Simulation summary

When monoclinic Ag3GaP2O8 [C2/m] (keeping the Na3GaP2O8 lattice) is calculated with GGA-PBEsol (remark: without LO-TO splitting), the top optical phonon is 1079 cm-1.

We ran MACE-MPA-0 (machine-learned potential) on K2AcYSe4 [P2/m] (remark: without LO-TO splitting) and found that its top optical phonon is 175 cm-1.

We ran PET-OMat-S (machine-learned potential) on Li2NaInCl6 [R3] (-0.8% biaxial strain in the (10-10) plane) (remark: without LO-TO splitting) and found that its top optical phonon is 270 cm-1.

We ran GGA-PBEsol on MgCd3S2Se2 [R3m] (remark: without LO-TO splitting) and found that its top optical phonon is 294 cm-1.

We ran r²SCAN on orthorhombic CsInBr3 [Imm2] (-4.5% (001) biaxial strain) (remark: without LO-TO splitting) and found that its top optical phonon is 237 cm-1.

We ran GGA-PBEsol on Sr2CoAuO [P4/mmm] (remark: without LO-TO splitting) and found that its top optical phonon is 687 cm-1.

We ran AM05 on orthorhombic Ru2PtNi [Cmmm] (remark: without LO-TO splitting) and found that its top optical phonon is 254 cm-1.

We ran HSE on cubic Y3InO [Pm-3m] (remark: without LO-TO splitting) and found that its top optical phonon is 385 cm-1.

When cubic ScNi5 [F-43m] (+1.6% (111) biaxial strain) is calculated with GGA-PBEsol (remark: without LO-TO splitting), the top optical phonon is 399 cm-1.

We ran r2SCAN+D3(BJ) on orthorhombic CaZn4SeTe4 [Imm2] (remark: without LO-TO splitting) and found that its top optical phonon is 259 cm-1.

When tetragonal Nb2MoZn [P4/mmm] is calculated with GGA-PBEsol (remark: without LO-TO splitting), the top optical phonon is 255 cm-1.

We ran rVV10 on trigonal GeSn2S2Se4 [P3m1] (remark: without LO-TO splitting) and found that its top optical phonon is 309 cm-1.

When TaN [P-62m] (+1.6% biaxial strain in the (0001) plane, other dimensions held) is calculated with PET-OMat-S (machine-learned potential) (remark: without LO-TO splitting), the top optical phonon is 615 cm-1.

When monoclinic PdCu [C2/m] (keeping the PdAu lattice) is calculated with r²SCAN (remark: without LO-TO splitting), the top optical phonon is 128 cm-1.

When TiNi6Si4 [P-6m2] is calculated with PET-OMat-S (machine-learned potential) (remark: without LO-TO splitting), the top optical phonon is 442 cm-1.

When orthorhombic ordered Cd0.25Hg0.5Zn0.25Te0.25S0.75 [Amm2] (shear strain of +2.25% between the [010] and [001] directions) is calculated with GGA-PBEsol (remark: without LO-TO splitting), the top optical phonon is 287 cm-1.

When alpha-Sb2Te3 (shear strain of +1.2% between the [11-20] and [0001] directions) is calculated with DFT-LDA (remark: without LO-TO splitting), the top optical phonon is 168 cm-1. Experimentally, unstrained Sb2Te3 (R-3m) has a highest zone-centre phonon of 166.4 cm⁻¹ (Raman).

We ran GGA-PBEsol on trigonal Cd3Zn3S2Te4 [P3m1] (shear strain of +1.12% between the [1-100] and [0001] directions) (remark: without LO-TO splitting) and found that its top optical phonon is 307 cm-1.

When LaAlSi2 [P-3m1] is calculated with r²SCAN (remark: without LO-TO splitting), the top optical phonon is 379 cm-1.

We ran r2SCAN+D3(BJ) on rhombohedral InS [R-3m] (shear strain of +1.5% between the [11-20] and [0001] directions) (remark: without LO-TO splitting) and found that its top optical phonon is 296 cm-1. Experiment gives unstrained InS (Pnnm) a highest zone-centre phonon of 317.6 cm⁻¹ (single crystal, 300 K, Raman scattering).

We ran r²SCAN on tetragonal PdIn2 [I4/mcm] (-0.8% (100) biaxial strain) (remark: without LO-TO splitting) and found that its top optical phonon is 203 cm-1.

When rhombohedral InGa2S2 [R3m] is calculated with GGA-PBEsol (remark: without LO-TO splitting), the top optical phonon is 205 cm-1.

We ran HSE on tetragonal LaInN [P4/nmm] (remark: without LO-TO splitting) and found that its top optical phonon is 491 cm-1.

We ran r²SCAN on Sc4HfTiCo6 [I4/mmm] (remark: doubtful; without LO-TO splitting) and found that its top optical phonon is 295 cm-1.